Calculated properties

According to r²SCAN+SOC, Y₂RuIn₃ [P6₃/mmc] has a density of states within about 0.4 eV of the Fermi energy of 0.524 states/eV per atom. According to HSE06, a neutral missing In atom (v_In) (next to 4 Se) in CuIn₅S₄Se₄ [P4̄2m] (calculated in a cell of 28 atoms) (remark: doubtful) has a calculated widest DOS gap near the Fermi level EF of 0.589 eV. Measurements on CuIn5S4Se4 (phase not stated) find a band gap of 1.3 eV (film, spray-pyrolysed). At the r2SCAN level, LaCoNiGa5 [Imm2] shows a compression modulus of 98 GPa. At the r2SCAN level, a (112̄0)-oriented surface of alpha-molybdenum diboride [P6/mmm] (thickness t = 4.5 Å) shows a vacuum work function of 5.2 eV. According to r2SCAN, Y2Pt [Pnma] has a mean atomic volume of 25 Å³ per atom. According to HISS, bcc hafnium metal has a calculated energy band gap of 0.0 eV. In experiments on Hf (P63/mmc), the band gap is 0 eV (a metal, no gap). According to PBEsol, SrCa2YPt [P2/m] has a unit-cell parameter a of 5.424 Å, a unit-cell parameter b of 5.673 Å and a lattice parameter c of 5.676 Å. At the r2SCAN level, Li₄Tl₂ICl₅ [I4̄2m] shows a formation enthalpy of -1.6 eV atom⁻¹. At the HSE06 level, Sc₄IrCu₂Al [R3̄m] shows a density of states within about 0.4 eV of the Fermi energy of 0.477 states/eV per atom. At the PBEsol level, I at the Te position (I_Te) (next to 3 Cu and 2 Ti) in a sheet of Cu₂TiTe₃ (5.56% I substitution) (remark: doubtful) shows a vacuum work function of 4.2 eV. According to HSE06, Te at the P position (Te_P) (4-fold site) in BaCu₂P₂ [Cmme] (1 out of 12) (remark: doubtful: this method may have relaxed the cell to another structure than the given one) has a density of states within about 0.4 eV of the Fermi energy of 0.271 states/eV per atom. According to r2SCAN, Al₈P₅Sb₃ [Amm2] has a unit-cell parameter a of 4.058 Å, a unit-cell parameter b of 8.127 Å and a lattice parameter c of 22.86 Å. According to AM05, Mo at the vanadium position (Mo_V) in SrAgVO₄ [P2₁/m] (1 out of 4) (remark: doubtful: it includes the strain energy of another functional's geometry) has a substitutional energy of 2.6 eV. At the HSE06 level, a neutral missing Al atom (v_Al) in YAu₂GaAl [P4/nmm] (30-atom supercell, elemental reference states) (remark: doubtful: it includes the strain energy of another functional's geometry) shows a defect formation energy of 2.2 eV. According to PBEsol, a (100)-oriented surface of HfSnGe₂O₈ [Imm2] (thickness t = 9.8 Å) has an electron affinity of 6.1 eV. According to r²SCAN+D3(BJ)+SOC, MgPd₅Zn₂ [I4/mmm] has a calculated energy band gap of 0.0 eV. According to rVV10, a sheet of LaAt3 [Cmcm] (1 layer) has an electron affinity of 3.8 eV. According to DD-r²SCANH, BaSrLaTaO₆ [Cm] has a calculated energy band gap of 6.0 eV. According to HSE06, a (100)-oriented surface of SnTe₅ [P2/m] (thickness t = 21.9 Å) has a vacuum work function of 5.4 eV. At the r²SCAN+SOC level, the (001) surface of IrInO4 [P21/c] (7.8 Å film) (remark: doubtful: it includes the strain energy of another functional's geometry) shows a surface formation energy of 1.5 J/m². At the PET-MAD-S 1.6 (machine-learned potential) level, Mg₄In₃ [P6₃/m] shows an elastic constant C44 of 6.24 GPa and a Poisson's ratio (Hill) of 0.391. At the r²SCAN+SOC level, a (112̄0)-oriented surface of ZrAuGa [P6̄m2] (thickness t = 8.7 Å) shows a vacuum work function of 4.5 eV. At the r2SCAN level, a (010)-oriented surface of bismuth orthoniobate [C2/c] (thickness t = 11.2 Å) shows an electron affinity of 4.5 eV. At the LDA level, a (001)-oriented surface of U₂RuC₂ [I4/mmm] (thickness t = 12.3 Å) (remark: doubtful) shows a vacuum work function of 3.5 eV. At the HSE06 level, a (001)-oriented surface of Mg₂Y [I4₁/amd] (thickness t = 13.8 Å) (remark: doubtful: it includes the strain energy of another functional's geometry) shows a surface formation energy of 0.9 J/m². At the PBEsol+SOC level, GdCd3 [P63/mmc] shows a density of states within about 0.2 eV of the Fermi energy of 0.776 states/eV per atom, a maximum spin magnetic moment on a single atom of 6.800 Bohr magnetons and a maximum magnitude of the site-projected orbital moment of 0.095 Bohr magnetons. According to N12, HfZrSn [P4/nmm] has a mean atomic volume of 22 Å³ per atom. According to HSE06, the (100) surface of AgZnVO4 [I-4] (12.6 Å film) has a mean nearest-neighbor separation of 1.812 Å, a height difference between the highest and lowest nuclei in the film of 12.55 Å and a minimum distance between any two atoms of 1.629 Å. At the HSE06 level, a neutral Ti vacancy (site 2 of 3) in Rb2Ti6O13 [C2/m] (42-atom cell, from the pure elements) (remark: doubtful: it includes the strain energy of another functional's geometry) shows a defect formation energy of 16.0 eV. According to HSE06, a (110)-oriented surface of ScIrCoSn [F4̄3m] (thickness t = 4.4 Å) (remark: doubtful) has a density of states within about 0.2 eV of the Fermi energy of 0.276 states/eV per atom. According to PBEsol, a neutral Ga interstitial in GaAl2PSb2 [P3m1] (54-atom cell, from the pure elements) (remark: doubtful: it includes the strain energy of another functional's geometry) has a defect formation energy of 1.1 eV. At the r²SCAN+SOC level, Mo substituting for W in VWCr2 [P4/mmm] (1 in 8) shows a substitutional energy of 0.0 eV.